According to r2SCAN+U, MoO2 in I4/m (remark: the magnetic order is undecided) has a largest atomic moment of 1.02 μB and a magnetisation of 0.00 T.

At the r2SCAN+U+rVV10 level, Ca2Co2O5 in Pnma shows a largest atomic moment of 2.77 μB and a size of the spin polarisation at Fermi level of 80 %.

According to DFT (r2SCAN), Be3 Ir1 Mn2 in P6<sub>3</sub>/mmc, No. 194 has a largest atomic moment of 3.60 μB, a magnetisation of 0.00 T, a size of the spin polarisation at Fermi level of 0.00 % and a lead of parallel spins over the best other order of -253 meV per magnetic atom.

At the DFT (r2SCAN) level, linnaeite (Co<sub>3</sub>S<sub>4</sub>) shows a largest atomic moment of 2.02 μB, a magnetisation of 0.00 T and a lead of parallel spins over the best other order of -123 meV per magnetic atom.

As measured, Mn2Mo3O8 (P63mc) has an ordered moment of 4.2 μB (for Mn, with the two Mn sites' moments constrained to be equal, at 2 K, by neutron diffraction, on a powder). According to r2SCAN+U, Mn2Mo3O8 in P63mc has a largest atomic moment of 4.17 μB, a magnetisation of 0.00 T and a lead of parallel spins over the best other order of -12 meV per magnetic atom.

According to DFT (r2SCAN), N7 Ti4 Zn3 in R3, No. 146 (remark: the magnetic order is undecided) has a largest atomic moment of 0.13 μB, a magnetisation of 0.07 T, a size of the spin polarisation at Fermi level of 57 % and a lead of parallel spins over the best other order of 3 meV per magnetic atom.

According to DFT (r2SCAN), Fe2 Ga3 N5 in Imm2, No. 44 has a largest atomic moment of 3.30 μB, a magnetisation of 0.00 T and a lead of parallel spins over the best other order of -551 meV per magnetic atom.

At the DFT (r2SCAN) level, Gd9Ti6NbO28 in Pm (remark: the magnetic order is undecided) shows a largest atomic moment of 6.86 μB, a magnetisation of 0.15 T and a lead of parallel spins over the best other order of -3 meV per magnetic atom.

At the DFT (r2SCAN) level, FeCo3Ni4 in I4/mmm shows a largest atomic moment of 3.06 μB, a magnetisation of 1.53 T, a size of the spin polarisation at Fermi level of 43 % and a lead of parallel spins over the best other order of 125 meV per magnetic atom.

At the DFT (r2SCAN) level, Co1 La1 Sn1 in P4/nmm, No. 129 shows a largest atomic moment of 1.73 μB, a magnetisation of 0.00 T, a size of the spin polarisation at Fermi level of 0.00 % and a lead of parallel spins over the best other order of -17 meV per magnetic atom.

At the r2SCAN+U level, Cr2 Li5 O12 V5 in P1, No. 1 shows a largest atomic moment of 2.40 μB, a magnetisation of 0.00 T and a lead of parallel spins over the best other order of -102 meV per magnetic atom.

According to r2SCANh, tetragonal perovskite PbVO<sub>3</sub> has a largest atomic moment of 0.71 μB, a magnetisation of 0.00 T and a lead of parallel spins over the best other order of -17 meV per magnetic atom.

At the DFT (r2SCAN) level, cubic perovskite CaCoH<sub>3</sub> shows a largest atomic moment of 1.42 μB, a magnetisation of 0.00 T and a lead of parallel spins over the best other order of -325 meV per magnetic atom.

At the DFT (r2SCAN) level, Al1 Fe5 Ni4 in P4/m, No. 83 shows a largest atomic moment of 3.03 μB, a magnetisation of 1.71 T, a size of the spin polarisation at Fermi level of 54 % and a lead of parallel spins over the best other order of 60 meV per magnetic atom.

At the r2SCAN+U level, F1 Mg1 Mn5 O7 in R3m, No. 160 shows a largest atomic moment of 4.22 μB, a magnetisation of 0.00 T and a lead of parallel spins over the best other order of -33 meV per magnetic atom.

According to DFT (r2SCAN), Ag2 O9 Pd3 in Cmmm, No. 65 (remark: the magnetic order is undecided) has a largest atomic moment of 0.40 μB, a magnetisation of 0.05 T, a size of the spin polarisation at Fermi level of 14 % and a lead of parallel spins over the best other order of 1 meV per magnetic atom.

At the DFT (r2SCAN) level, Nb1 S3 Ti1 in R-3, No. 148 shows a largest atomic moment of 0.88 μB, a magnetisation of 0.00 T, a size of the spin polarisation at Fermi level of 0.00 % and a lead of parallel spins over the best other order of -8 meV per magnetic atom.

According to r2SCAN+U, FeIn3O6 in Ia-3 has a largest atomic moment of 4.06 μB, a magnetisation of 0.00 T and a lead of parallel spins over the best other order of -16 meV per magnetic atom.

At the DFT (r2SCAN) level, Gd2 Hf1 O5 in Cmcm, No. 63 shows a largest atomic moment of 6.83 μB, a magnetisation of 0.00 T and a lead of parallel spins over the best other order of -4 meV per magnetic atom.

According to r2SCAN+U, Mo1 Nb1 O4 in I4<sub>1</sub>md, No. 109 has a largest atomic moment of 1.68 μB, a magnetisation of 0.00 T and a lead of parallel spins over the best other order of -7 meV per magnetic atom.

At the r2SCAN+U level, Ca9 Fe1 O10 in C2/m, No. 12 (remark: the magnetic order is undecided) shows a largest atomic moment of 3.52 μB, a magnetisation of 0.17 T and a lead of parallel spins over the best other order of 0.0 meV per magnetic atom.

At the DFT (r2SCAN) level, InTi5N4 in P63/mmc (remark: the magnetic order is undecided) shows a largest atomic moment of 0.19 μB, a magnetisation of 0.05 T, a size of the spin polarisation at Fermi level of 17 % and a lead of parallel spins over the best other order of 1 meV per magnetic atom.

At the DFT (r2SCAN) level, Co8 Ga3 Mn4 Sc1 in Pm-3m, No. 221 shows a largest atomic moment of 3.14 μB, a magnetisation of 1.19 T, a size of the spin polarisation at Fermi level of 33 % and a lead of parallel spins over the best other order of 8 meV per magnetic atom.

According to r2SCAN+rVV10, In2 N2 Na1 in R-3m, No. 166 has a largest atomic moment of 0.25 μB, a magnetisation of 0.00 T and a lead of parallel spins over the best other order of -7 meV per magnetic atom.